compound & space group & system & theory & remark & result & lab value \\
\hline
GeHfN$_{2}$ & P4/mmm, #123 & - & optB88-vdW & - & lowest zone-centre optic mode frequency (negative when imaginary) -81.91 cm^-1 & - \\
Ti4NbN5 & C2/m & +0.75% biaxial strain in the (100) plane & DFT-PBE & - & density of states within about 0.2 eV of the Fermi energy 0.441 states/eV per atom; strain energy 1.539 meV/atom; average in-plane normal stress (+ tensile, − compressive) 3.989 GPa & - \\
ordered Sn$_{0.125}$Si$_{0.375}$Ge$_{0.5}$ & P$\bar{4}$m2, #115 & under uniaxial strain of +1.6% in the [001] direction & PET-MAD-S 1.6 (machine-learned potential) & without LO-TO splitting & highest Γ-point phonon frequency 397 cm^-1 & - \\
β-Ti & - & - & DFT-r2SCAN & - & mean atomic volume 17.9 A^3/atom & volume = 17.68 Å³/atom (298 K, diffraction) \\
Ag & Im$\bar{3}$m, #229 & - & SCAN & - & average v$_{F}$ 14.36 10⁵ m/s & - \\
NaO$_{6}$YZr$_{2}$ & Amm2, #38 & - & SevenNet-0 (machine-learned potential) & - & mean atomic volume 14.5 A^3/atom & - \\
ordered Ga$_{1.5}$Al$_{0.5}$O$_{3}$ & R3, #146 & (0001) biaxial strain, ε = +1% & DFT (LDA) & - & hole effective mass (harmonic mean over directions) 1.507 m_e; strain energy 2.901 meV/atom; average in-plane normal stress (+ tensile, − compressive) 4.962 GPa & - \\
Cd$_{2}$GaInO$_{5}$ & P6$_{3}$/mmc, #194 & (10$\bar{1}$0) biaxial strain, ε = +1.6% & DFT (LDA) & doubtful: the gap is so narrow that the bands may be crossed or inverted & theoretical energy band gap 0.02 eV & - \\